Task: estimate the HSE06+D3(BJ) result for C₂₄H₁₂Cl₄N₄O₂S₈ (P1̄, no. 2) (at 1 GPa).
Answer: theoretical VBM–CBM gap 0.00 eV

Q: What does LAK give for Hf₃Ta₃Si₄ (Amm2, no. 38)?
A: The density of states N(E) averaged over approximately EF ± 0.2 eV is 0.278 states/eV per atom.

Q: What does HISS give for a sheet of WMoS3Se (-1% uniaxial strain in its plane, at right angles to a shortest lattice vector) (remark: doubtful)?
A: The electron affinity (EA) is 4.18 eV.

Task: estimate the LDA result for La2PbI2 (R-3m) (+0.5% biaxial strain in the (001) plane).
Answer: lowest photon energy hν with α ≥ 10 μm⁻¹ 0.586 eV, reflectivity at 589 nm 27.02 %, real refractive index (589 nm) 2.332, k (589 nm) 1.296, real refractive index (193 nm) 1.039 and k (193 nm) 1.759

Task: estimate the HISS result for rhombohedral Bi2Te3 (R-3m) (+1.6% uniaxial strain along [0001]).
Answer: theoretical VBM–CBM gap 1.07 eV
Measurements on unstrained Bi2Te3 (R-3m) find a band gap of 0.15 eV (300 K).

Task: estimate the PET-OMat-S (machine-learned potential) result for YCoAl₂ (Cmcm, no. 63).
Answer: arithmetic mean of the Voigt and Reuss shear moduli 42.82 GPa, polycrystalline Young's modulus (Hill) 110.3 GPa, Poisson's ratio (Voigt–Reuss–Hill average) 0.288, longitudinal sound speed in the polycrystalline material 5.512 km s⁻¹, speed of sound (shear waves, polycrystal) 3.010 km s⁻¹ and Debye characteristic temperature from elastic data 383.3 K

Task: estimate the MACE-MPA-0+D3(BJ) (machine-learned potential) result for NbOBr₂ (niobium oxydibromide) (C2, no. 5).
Answer: average volume per atom 22.8 Å^3/atom

Q: What does r2SCAN+rVV10 give for SbI3 (C2/m)?
A: The average volume per atom is 41.4 Å^3/atom.
In experiments on SbI3 (R-3), the volume is 42.20 Å³/atom (diffraction).